DFT results

Calculations on orthorhombic TaWMo2Ge4Si4 in Imm2 with DFT (PBEsol) yield an average DOS within approximately ±0.4 eV of the Fermi level of 0.276 states/eV per atom and an E_mix (ref. WMoGe2Si2 and TaMoGe2Si2, both Amm2) of 1.779 meV atom⁻¹.
Calculations on a neutral Bi interstitial in Pd8In2Bi in P4/mmm (33-atom cell, from the pure elements) with MACE-MPA-0 (machine-learned potential) yield a defect formation enthalpy ΔHf of 0.64 eV.
With SevenNet-l3i5 (machine-learned potential), we obtain for V substituting for Ta in Ta2MoMn in P4/mmm (1 in 16) a substitution energy of 0.31 eV.
With DFT (PBEsol), we obtain for a substitutional As impurity at the Ge site in Cu2Sb-type MnAlGe (1 out of 8) an a-axis lattice constant of 3.862 Å, a unit-cell parameter c of 5.774 Å, an average distance from the dopant site to its 9 nearest neighbors of 2.609 Å and a change in average atomic volume of -0.173 %.
Calculations on hexagonal La3Rh2In3 in P-62m with r2SCAN meta-GGA yield a formation energy from the elements of -0.72 eV per atom.
Calculations on the (100) surface of tetragonal HfTa2N in P4/nmm (4.9 Å thick layer) with DFT (PBEsol) yield an average DOS within approximately ±0.2 eV of the Fermi level of 0.692 states/eV per atom.
Calculations on a neutral Co interstitial in trigonal Co2BiO6 in P-31m (27-atom cell, chemical potentials of the pure elements) with r2SCAN meta-GGA yield a defect formation enthalpy ΔHf of -2.31 eV.
With rVV10, we obtain for trigonal ZrSn2S6 in P-31m a formation energy from the elements of -0.82 eV per atom.
With WC, we obtain for a neutral vacancy on the Se sublattice (next to 3 Cd and 1 Mg) in tetragonal MgCd6ZnSe8 in I-4m2 (32-atom cell, chemical potentials of the pure elements) (remark: doubtful: it includes the strain energy of another functional's geometry) a defect formation enthalpy ΔHf of 3.00 eV.
With DFT-LDA, we obtain for the (111) surface of cubic Se in Pm-3m (9.7 Å thick layer) (remark: doubtful) a workfunction of 5.91 eV. In the lab, Se (gray, P3121) shows a work function of 5.9 eV (listed as electronic, not thermal, work function).
Calculations on the (10-10) surface of hexagonal Zr3PtPd2Zn3 in P-62m (18.5 Å thick layer) with DFT (PBEsol) yield an average DOS within approximately ±0.2 eV of the Fermi level of 0.764 states/eV per atom.
Calculations on trigonal SrLaZn2Si2 in P-3m1 with DFT (PBEsol) yield a formation energy from the elements of -0.56 eV per atom.
Calculations on IrPt in I41/amd with DFT-LDA (remark: doubtful: it includes the strain energy of another functional's geometry) yield a formation energy from the elements of 0.07 eV per atom.
With HSE06 hybrid DFT, we obtain for orthorhombic MoRu3Ni2 in Amm2 (remark: doubtful: it includes the strain energy of another functional's geometry) a formation energy from the elements of 0.14 eV per atom.
With r²SCAN+rVV10, we obtain for the (100) surface of tetragonal TiRh2Al in I4/mmm (8.2 Å thick layer) a surface energy of 2.62 J/m^2.
With DD-RSH-CAM, we obtain for a substitutional Te impurity at the S site in hexagonal CuCNS in P63mc (1 out of 8) a calculated widest band gap in the vicinity of the Fermi level of 4.010 eV and a calculated energy gap between occupied and unoccupied states of 4.010 eV. Experimentally, undoped CuCNS (P63mc) has a band gap of 3.6 eV.
Calculations on the (10-10) surface of hexagonal Y3RhGa3Si2 in P-62m (5.9 Å thick layer) with r2SCAN meta-GGA yield an average DOS within approximately ±0.2 eV of the Fermi level of 0.479 states/eV per atom.
With DFT-LDA, we obtain for a substitutional Sc impurity at the Ni site in CaF2-type NiSi2 (1 out of 8) (remark: doubtful: it includes the strain energy of another functional's geometry) a substitution energy of 2.57 eV.
With DFT (PBEsol), we obtain for a substitutional Nb impurity at the vanadium site (13-fold site) in orthorhombic V2P in Pnma (dopant: Nb, 6.25%) an average DOS within approximately ±0.4 eV of the Fermi level of 0.805 states/eV per atom.
Calculations on the (010) surface of orthorhombic Sc6Zn5Si in Cmmm (7.0 Å thick layer) with HISS yield a workfunction of 4.09 eV.
With DFT-LDA, we obtain for tetragonal Li2Cu2TiS4 in I-42m a me* of 1.47 m_0.
With HSE06 hybrid DFT, we obtain for the (11-20) surface of Mg2NiO3 in P-3m1 (7.5 Å film) an E_vac − E_VBM of 5.02 eV.
With HSE06 hybrid DFT, we obtain for Ga substituting for Au (site 2 of 3) in Au5Cu6Zn in Immm (1 in 15) an average DOS within approximately ±0.4 eV of the Fermi level of 0.236 states/eV per atom.
Calculations on the (100) surface of tetragonal PuOCl in P4/nmm (5.9 Å thick layer) with r2SCAN meta-GGA yield an E_vac − E_VBM of 2.99 eV.
With DFT-LDA, we obtain for the (100) surface of orthorhombic Ag3AsS4 in Pmn21 (3.9 Å thick layer) a calculated band gap of 1.42 eV.
Calculations on a neutral Al antisite on the As site in tetragonal GaAl3P2As2 in P-4m2 (32-atom host supercell) with TASK (remark: doubtful: the moment doesn't fit the electron count, so bands are partly filled on this k-mesh) yield a net μ_spin per cell of 0.667 μ_B and a maximum spin magnetic moment on a single atom of 0.077 μ_B.
Calculations on a substitutional In impurity at the Zn site (next to 4 Au, 4 Ir and 6 Zn) in tetragonal Ir2AuZn3 in P4/mmm (1 out of 12) with HSE06 hybrid DFT yield a substitution energy of 0.29 eV.
Calculations on the (11-20) surface of trigonal InGaTe in P3m1 (10.4 Å thick layer) with WC yield an average DOS within approximately ±0.2 eV of the Fermi level of 0.302 states/eV per atom.
Calculations on an isolated sheet of CdCl2-type CdBr2 (layer count 5) with PBEsol+D3 yield an E_vac − E_VBM of 7.27 eV.
Calculations on the (0001) surface of hexagonal InSn3 in P63/mmc (10.9 Å thick layer) with DFT (PBEsol) yield a surface energy of 0.43 J/m^2.
With WC, we obtain for MoAs2 in Cmc21 an average DOS within approximately ±0.2 eV of the Fermi level of 0.205 states/eV per atom.
With optB88-vdW, we obtain for the (110) surface of tetragonal V2NbTa2C5 in I4/mmm (8.7 Å thick layer) (remark: doubtful: it includes the strain energy of another functional's geometry) a surface energy of 1.60 J/m^2.